DFT results

MACE-MPA-0+D3(BJ) (machine-learned potential) predicts that SiO2 (Cc) has a formation energy of -2.99 eV per atom. In experiments on it, the formation enthalpy is -907.4 kJ/mol (298.15 K, assessed thermochemical data).
r2SCAN predicts that Al2Ga2In3Sb7 (#160) (remark: doubtful: the gap is so narrow that the bands may be inverted) has an electron effective mass of 0.03 electron masses.